DFT-r2SCAN predicts that the (10-10) surface of Mn2AlO6 (P-31m) (12.2 Å film) has a surface formation energy of 2.07 J m-2.
PET-MAD-S 1.6 (machine-learned potential) gives Ag$_\text{Mg}^{0}$ in KMgAgSe$_2$ (Cmme, #67) (30-atom cell, from the pure elements) an energy of formation of 2.76 eV.
DFT-r2SCAN predicts that V$_\text{Au}^{0}$ in Ni$_4$AuAl$_3$ (P4/mmm, #123) (32-atom cell) (remark: doubtful: the average over energy may be far from the value at the Fermi level itself, and can even change the other way) has a DOS near E$_F$ (about ±0.4 eV) of 0.464 states/eV per atom.
DFT-HSE06 predicts that Al$_\text{Pt}$ in Cu3Au-type TiPt$_3$ (1 in 24) has a DOS near E$_F$ (about ±0.4 eV) of 0.534 states/eV per atom.
r²SCAN+rVV10 predicts that Ga$_\text{Sn}$ in Al$_2$SnO$_5$ (Cmcm, #63) (1 in 6) has a M$_{tot}$ per cell of 1 μ_B and a largest atomic spin magnetic moment of 0.229 μ_B.
DFT-r2SCAN gives In$_4$BiSb$_3$S$_8$ (R-3m, #166) a ρ$_{calc}$ of 5.325 g/cc, an average nearest-neighbor distance ⟨d$_{NN}$⟩ of 2.627 Å, a lattice parameter along the a axis of 7.463 Å, a lattice constant c of 25.02 Å, a Bi–neighbour distance averaged over the 2 closest atoms of 2.735 Å and a Sb–neighbour distance averaged over the 2 closest atoms of 2.693 Å.
Experiment gives MoNCl3 (P-1) a volume of 24.49 Å³/atom (diffraction). r²SCAN+rVV10 gives MoNCl$_3$ (P-1, #2) a volume of 24.5 Å³ per atom.
In the lab, undoped Lu2Si2O7 (C2/m) shows an optical gap of 7.15 eV (10 K, exciton peak in synchrotron VUV luminescence excitation). DD-RSH-CAM gives Nb$_\text{Si}$ in beta-Lu$_2$Si$_2$O$_7$ (1 in 6) a computed largest spacing between adjacent energy levels near the Fermi level of 4.128 eV, a computed gap between the highest occupied and lowest unoccupied levels of 4.027 eV, a M$_{tot}$ per cell of 1 μ_B and a largest atomic spin magnetic moment of 0.502 μ_B.